[PBEsol] Co2PdMn in P21/m: density = 10.07 g/cm³, mean distance to the nearest neighbour = 2.416 Å, lattice constant a = 5.149 Å, lattice constant b = 2.555 Å, lattice constant c = 7.444 Å, β of the conventional cell = 109.9 °
[PBEsol] Pb4SSe3 in I4/mmm, +2.25% axial strain in the [001] direction: mean transverse strain = -0.196 %
[SevenNet-0 (machine-learned potential)] LaScO3 in P3m1 (remark: without LO-TO splitting): highest zone-center phonon = 589 cm⁻¹
[PBE] niobium nitride (NbN) in I4_1md, (001) in-plane biaxial strain of -0.75%: volume = 11 Å³ per atom; vs lab value: unstrained NbN (Fm-3m): volume 10.47 Å³/atom (diffraction)
[HSEsol] indium aluminum oxide (InAlO3) in R32: calculated smallest direct gap = 4.152 eV
[r2SCAN] strontium magnesium rhenium selenide (Sr2MgReSe6) in Fm-3m: density of states within about 0.2 eV of the Fermi level = 0.759 states/eV per atom
[PET-MAD-S 1.6 (machine-learned potential)] TiSi2-type RuAl2, -2% axial strain in the [100] direction: energy relative to the unstrained cell = 5.725 meV/atom, uniaxial stress, positive in tension = -6.880 GPa
[PBE] YZnPb intermetallic in Imma: volume = 25 Å³ per atom